crystal, symmetry, case, method, elastic stiffness constant C33 [GPa], elastic stiffness constant C44 [GPa], ν_H, longitudinal sound speed in the polycrystalline material [km/s], "speed of sound (shear waves, polycrystal) [km/s]", elastic Debye temperature θ_D [K], experiment
tetragonal Al4Nb2Y, I4/mmm, -, HSEsol, 250.3, 89.14, 0.211, 7.033, 4.254, 532.8, -
rock-salt ZrN, Fm-3m, -, r2SCAN, 567.2, 126.1, 0.246, 8.134, 4.721, 680.0, "C44 = 138 GPa (295 K, neutron scattering), Poisson's ratio = 0.25, Debye temperature = 515 K (calorimetric, heat capacity)"
rhombohedral LiOH, R3m, -, PBEsol, 106.3, 18.31, 0.287, 6.909, 3.776, 640.6, -
tetragonal Ga2Hf6C, P4/mmm, on the lattice of Ti6Ga2C, PBEsol, 346.1, 128.5, 0.309, 5.341, 2.809, 381.5, -